DFT results

| Formula | Space group | Method | Volume per atom [Å³ per atom] | experimental value |
|---|---|---|---|---|
| 4H-Au | P63/mmc | EAM (force field) | 17.0 | Au (Fm-3m): volume 16.88 Å³/atom (293 K, diffraction) |